formula, space group, system, functional, remark, result, observed
Zn3AsBr2I, "Pm, No. 6", "neutral interstitial I (I_i), 28-atom simulation cell", TASK, -, calculated maximum gap around the Fermi energy 2.864 eV; calculated occupied-unoccupied gap 0.000 eV, -
RbKMgH4, "I4mm, No. 107", "neutral interstitial K (K_i), 63-atom simulation cell", r²SCAN+D3(BJ), -, calculated maximum gap around the Fermi energy 3.729 eV; calculated occupied-unoccupied gap 0.000 eV, -
Ga3AlP2Sb2, "C2, No. 5", "neutral Ga-on-Sb antisite (Ga_Sb), 32-atom simulation cell", DD-PBE0, "doubtful: the moment doesn't fit the electron count, so bands are partly filled on this k-mesh", calculated maximum gap around the Fermi energy 0.668 eV; calculated occupied-unoccupied gap 0.000 eV; M_tot per cell 1.5 μ_B; maximum spin magnetic moment on a single atom 0.214 μ_B, -
rock-salt magnesium selenide, -, "C dopant on a Se site (C_Se), 1 of 27 replaced", HSE06, doubtful, calculated maximum gap around the Fermi energy 1.083 eV; calculated occupied-unoccupied gap 1.083 eV, "undoped MgSe (zincblende, F-43m): band gap = 4.0 eV"
Cd7S5Se2, "I-4m2, No. 119", "Sb dopant on a Se site (Sb_Se), 1 of 4 replaced", r²SCAN, -, calculated maximum gap around the Fermi energy 0.654 eV; calculated occupied-unoccupied gap 0.000 eV, -
perovskite YTiO3, Pnma, "W substituting for Ti, 1 in 8", PBE0-1/3, -, calculated maximum gap around the Fermi energy 3.626 eV; calculated occupied-unoccupied gap 3.626 eV; M_tot per cell 10 μ_B, "undoped YTiO3 (Pnma): band gap = 1.0 eV (Mott gap, approximate)"
SiP2O7 (silicon pyrophosphate), "P2_1/c, No. 14", "neutral O-site vacancy (V_O) (site 2 of 4), 40-atom simulation cell", r²SCAN, -, calculated maximum gap around the Fermi energy 4.719 eV; calculated occupied-unoccupied gap 4.719 eV, -
In8Te3Se4S, "Pm, No. 6", "neutral O interstitial (O_i), 32-atom simulation cell", HSE06+D3(BJ), -, calculated maximum gap around the Fermi energy 1.220 eV; calculated occupied-unoccupied gap 1.220 eV, -
Lu2ScAlO6, "C2/m, No. 12", "neutral Al-on-Sc antisite (Al_Sc), 40-atom simulation cell", PBEsol, -, calculated maximum gap around the Fermi energy 3.899 eV; calculated occupied-unoccupied gap 3.899 eV, -
Pt2AgS3, "P-3m1, No. 164", -, HSE12, -, calculated maximum gap around the Fermi energy 1.391 eV; calculated occupied-unoccupied gap 1.391 eV, -
wurtz-kesterite Li2CoSnS4, -, "Bi dopant on a Co site (Bi_Co), 1 of 4 replaced", r²SCAN0, -, calculated maximum gap around the Fermi energy 1.580 eV; calculated occupied-unoccupied gap 1.444 eV; M_tot per cell 8 μ_B; maximum spin magnetic moment on a single atom 2.654 μ_B, "undoped Li2CoSnS4 (monoclinic, Pc): band gap = 2.42 eV"
Y2Sc3AlN6, Pm, "neutral N vacancy (site 5 of 6), 24-atom cell", r²SCAN, -, calculated maximum gap around the Fermi energy 0.435 eV; calculated occupied-unoccupied gap 0.000 eV, -
Mg2CdZn4O7, "R3m, No. 160", "neutral Mg-on-Zn antisite (Mg_Zn) (site 1 of 4), 42-atom simulation cell", DD-PBE0, -, calculated maximum gap around the Fermi energy 2.899 eV; calculated occupied-unoccupied gap 2.899 eV, -
Cd6S5Se, "P1, No. 1", "As dopant on a S site (As_S) (site 2 of 3), 1 of 15 replaced", GW (G₀W₀@r²SCAN), -, calculated maximum gap around the Fermi energy 0.637 eV; calculated occupied-unoccupied gap 0.609 eV, -
Cu2SiS3, "Cmc2_1, No. 36", -, HSE06, -, calculated maximum gap around the Fermi energy 2.386 eV; calculated occupied-unoccupied gap 2.386 eV, Cu2SiS3 (Cc): band gap = 2.56 eV (powder)
chalcopyrite magnesium silicon phosphide, -, -, DD-r²SCANH, -, calculated maximum gap around the Fermi energy 2.224 eV; calculated occupied-unoccupied gap 2.224 eV, "band gap = 2.03 eV (chalcopyrite, 298 K, pseudodirect, E perpendicular to c, photoconductivity)"